## (100)-oriented GaHf2Si surface (Pmn21), film 3.7 angstroms in thickness
PBEsol results
DOS within ~0.2 eV of E_F: 1.118 states/eV per atom

## PdP2 (C2/c), (001) surface, 12.4 Å film
PBEsol results
E_surf: 1.7 J/m²

## 3R-tungsten disulfide (R3m), two-dimensional (2D) nanosheet, N = 3 layers
r²SCAN+D3(BJ) results
orientationally averaged effective hole mass (harmonic average): 0.747 mₑ

## rock-salt CaO (Fm-3m)
PBE results
V/N: 14 Å³/atom
measured: volume 13.92 Å³/atom (300 K, diffraction)

## tetragonal spinel lithium zinc niobate
PBEsol results
calculated widest band gap in the vicinity of the Fermi level: 2.874 eV
calculated ε(lowest unoccupied) − ε(highest occupied): 2.874 eV

## (110)-oriented W6Nb surface (C2/m), film 13.2 angstroms in thickness
PBE results
E_surf: 3.4 J/m²

## Ge7C (P3m1), C_Ge^{0} (site 3 of 7), 32-atom host supercell
r2SCAN results
DOS within ~0.4 eV of E_F: 0.115 states/eV per atom

## AlMnO3 (P-1), Sn_Mn, site fraction 1/6
PW91+U results
net μ_spin per cell: 5 μB
maximum site-projected spin moment: 4.553 μB